First-principles data

At the PBEsol level, CdNbCu4 (F-43m) shows a bulk modulus of 161 GPa.
According to r²SCAN, BaMn2Sb2 (I4/mmm) (remark: not the ground state; doubtful: it relaxed to a cell whose proportions differ from the given one's by over 8%) has a volume of 29 Å³ per atom.
At the HSE06 level, Sc2TiSe4 (Cmmm) (in the Sc2HfSe4 lattice) shows a net moment of 0.2 μB per atom.
According to MS-B86bl, V2Mn (I4/mmm) (-0.5% biaxial strain parallel to (110)) has a calculated band gap of 0.0 eV.
According to LDA, BaHfV2O8 (P-3m1) (-1% biaxial strain parallel to (10-10)) has a calculated band gap of 3.0 eV.
At the PBEsol level, Zr2CoIr3In2 (C222) (+1% biaxial strain in the (010) plane) shows a lowest optical phonon at the zone centre (negative if imaginary) of 37.25 cm⁻¹.
At the r²SCAN level, VH (Cccm) shows a density of 5.478 g/cm³, a mean distance to the nearest neighbour of 1.763 Å, a lattice constant a of 3.178 Å, a lattice constant b of 4.419 Å, a lattice constant c of 4.487 Å and a mean distance from the V site to its 4 nearest neighbours of 1.763 Å. As measured, VH (phase not stated) has a density of 5.4 g/cm³.
According to r²SCAN+D3(BJ)-ATM, AlBP2 (P-4m2) has a calculated smallest direct gap of 0.818 eV.
According to r²SCAN, Ga2Se2Te (I41md) (-4.5% biaxial strain in the (110) plane, other dimensions held) has an energy relative to the unstrained cell of 24.19 meV/atom and a mean in-plane stress, positive in tension of -3.296 GPa.
At the PET-OMat-S (machine-learned potential) level, SrCa2Ga2As4 (C2/m) shows a volume of 27 Å³ per atom.
At the r²SCAN level, Y2SiMoO8 (I-4) (+1.2% biaxial strain parallel to (001)) shows a calculated band gap of 2.6 eV.
According to r²SCAN, InGeTe2 (R-3m) (+1% [1-100] uniaxial strain, lateral dimensions fixed) has a lowest optical phonon at the zone centre (negative if imaginary) of 14.53 cm⁻¹.
At the PBEsol level, NaLuPoTe (R3m) (1 + 1 superlattice) shows a mean electron mass of 0.41 electron masses.
At the HSE06 level, La2PtGe (Amm2) (remark: without LO-TO splitting) shows a top optical phonon of 149 cm⁻¹.
According to PET-OMAD-S (machine-learned potential), cotunnite-type CaF2 has an elastic Debye temperature of 433.0 K. Measurements on CaF2 (Fm-3m) find a Debye temperature of 508 K (calorimetric, low-temperature heat capacity).
At the HSE06 level, La2Cu (I4/mcm) (remark: without LO-TO splitting) shows a top optical phonon of 118 cm⁻¹.
According to HSE06, LaNiGe (I41md) has a volume of 21 Å³ per atom.
At the SevenNet-0 (machine-learned potential) level, Hg3ZnS3Te (Pm) shows an energy of formation of -0.3 eV per atom.
At the HSE06 level, Zr4CuPd3Al4 (P2/m) (remark: doubtful: the cells may be in different spin or electronic states, so their differences needn't come from the stated change) shows an energy of mixing from ZrCuAl and ZrPdAl in the Imma structure of -13.63 meV/atom.
At the PBEsol level, Ti6CN5 (P-6m2) (remark: doubtful) shows a net moment of 0.1 μB per atom.
At the PBEsol level, Hf2ZrN2 (R3m) shows an elastic constant C33 of 378.1 GPa, an elastic constant C44 of 24.77 GPa, a Drude plasma energy (mean over directions) of 3.022 eV, a Drude plasma energy (in the basal plane) of 2.824 eV, a Drude plasma energy (along c) of 3.382 eV and a resistivity times mean free path, ρλ (mean over directions) of 15.56 10⁻¹⁶ Ω m².
According to HSE06, BSe (Fmm2) (remark: doubtful: it includes the strain energy of another functional's geometry) has an energy relative to the R-3m structure of 15.15 meV/atom.
According to PET-OMat-S+D3(BJ) (machine-learned potential), ScBrI2 (Cm) has a volume of 41 Å³ per atom.
According to MACE-MPA-0 (machine-learned potential), TaPd2 (Cmcm) (+1.6% biaxial strain parallel to (001)) (remark: doubtful; without LO-TO splitting) has a top optical phonon of 196 cm⁻¹.
At the r²SCAN level, SrAgSi3 (I4mm) (biaxially strained by +2.4% in the (110) plane, cell otherwise fixed) shows a calculated band gap of 0.0 eV.
At the rVV10 level, HgAlSF (P3m1) shows a shear modulus (Hill average) of 10.35 GPa, a Young's modulus (Hill average) of 26.81 GPa, an elastic constant C11 of 64.00 GPa, an elastic constant C12 of 19.66 GPa and an elastic constant C13 of 7.23 GPa.
At the r²SCAN level, BaSrCrTaO6 (F-43m) (P = 6 GPa) (remark: not the ground state) shows a largest spin moment on one atom of 2.488 μB.
According to r²SCAN, RuAu (P4/nmm) has a density of states within about 0.2 eV of the Fermi level of 0.809 states/eV per atom, a mean Fermi velocity of 4.198 10⁵ m/s, a shear modulus (Hill average) of 67.62 GPa, a Young's modulus (Hill average) of 182.2 GPa, an elastic constant C11 of 370.8 GPa and an elastic constant C12 of 116.4 GPa.
According to LAK, Ga2GeTe (I-42d) has a mean electron mass of 0.06 electron masses.
According to r²SCAN, NaPS (P21/m) has a hole mass (harmonic mean over directions) of 0.446 m_e.
At the PBEsol level, Al4CoNi (P2/m) shows a volume of 13 Å³ per atom.
According to BEEF-vdW, GaSBr (Pmn21) (remark: doubtful) has a hole mass (harmonic mean over directions) of 1.435 m_e.